Calculated properties

trigonal ordered Ga0.5Al0.5N (No. 156), +1.5% biaxial strain in the (0001) plane / r2SCAN / ⟨ε∞⟩: 4.827 / directionally averaged long-wavelength refractive index: 2.197 / Δn (ne − no): 0.016; vs experimental value: Ga0.5Al0.5N (alloy, P63mc): electronic permittivity 4.4 (film, in the basal plane, infrared ellipsometry)